Simulation summary

Pd3Cu3Sn2 (space group #166), under 16 GPa by DFT (r2SCAN) → density of states N(E) averaged over approximately E_F ± 0.2 eV 0.256 states/eV per atom
wurtzite CdSe (space group P63mc), -0.8% biaxial strain in the (11-20) plane by PET-OMAD-S (machine-learned potential) → strain energy per atom 0.770 meV/atom, mean biaxial stress (tension positive) -0.532 GPa
H2MnO2 (space group #12), uniaxial strain ∥ [100]: +1% by LAK → largest on-site spin moment 4.557 Bohr magnetons; vs expt.: unstrained H2MnO2 (P-3m1): ordered moment 4.95 μB (for Mn, at a low temperature)
ZnBi2GeO6 (space group #146) by DFT (r2SCAN) → electron band mass 0.68 m₀
Ti6SiSb (space group #187), under 7.5 GPa by DFT (PBEsol) → calculated energy gap 0.00 eV
Pb8Sb4OH2 (space group #139) by vdW-DF → V/N 29.6 Å3/atom
In2BP2As (space group Imm2) by DFT (PBEsol) (remark: doubtful: the gap is so narrow that the bands may be inverted) → hole effective mass (harmonic mean over directions) 0.116 m₀
In2GaP2As (space group #156) by DFT (PBE) → V/N 25.5 Å3/atom
GaAl2B2N5 (space group #8) by DFT (r2SCAN) → calculated energy gap 3.55 eV
BiIn3O6 (space group #146) by SevenNet-0+D3(BJ) (machine-learned potential) → second-order elastic constant C44 47.74 GPa, ν_H 0.345, polycrystalline longitudinal sound velocity 5.037 km/s, polycrystalline transverse sound velocity 2.447 km/s, Debye temperature derived from elastic moduli 341.2 K
β-Zr2N2S by DFT (PBEsol) → frequency of the lowest Γ-point optical mode (negative values denote imaginary frequencies) 73.59 1/cm, mean clamped-ion dielectric constant 9.750, static refractive index n(0) averaged over directions 3.123
HfSSe (space group P-6m2) by DFT-LDA (remark: doubtful) → density of states N(E) averaged over approximately E_F ± 0.2 eV 0.187 states/eV per atom